Simulation summary

In experiments on unstrained Pb3O4 (P42/mbc), the volume is 18.20 Å³/atom (293 K, diffraction). With DFT-LDA, we obtain for red lead (Pbam, No. 55) (under biaxial strain of -0.75% in the (100) plane) a cell volume per atom of 15.6 Å^3/atom.
When unstrained Li2Ga (Cmcm) is measured, the volume is 15.83 Å³/atom (diffraction). Calculations on Li₂Ga (Cmcm, No. 63) (+2% [010] uniaxial strain) with HSE06 hybrid DFT yield a cell volume per atom of 15.5 Å^3/atom.
Calculations on ordered In₀.₂Al₀.₈P₀.₈Sb₀.₂ (R3m, No. 160) with DFT (PBEsol) yield a cell volume per atom of 23.0 Å^3/atom.
With DFT (PBEsol), we obtain for ordered Cd₀.₅Zn₀.₅Se₀.₇₅Te₀.₂₅ (R3m, No. 160) a cell volume per atom of 26.6 Å^3/atom.
With HSE06 hybrid DFT, we obtain for NbAgCo3Ni (R3m) (remark: doubtful: the cells may be in different spin or electronic states, so their differences needn't come from the stated change) a cell volume per atom of 13.3 Å^3/atom.
Measurements on BeO (P63mc) find a volume of 6.90 Å³/atom (diffraction). With WC, we obtain for B1 beryllium oxide a cell volume per atom of 6.0 Å^3/atom.
Calculations on ordered Sr₂Zn₀.₅Mg₀.₅ (P4/mmm, No. 123) with HSE06 hybrid DFT yield a cell volume per atom of 41.1 Å^3/atom.
With r2SCAN+rVV10, we obtain for PdPt₂Te₃Se₃ (R3, No. 146) a cell volume per atom of 22.4 Å^3/atom.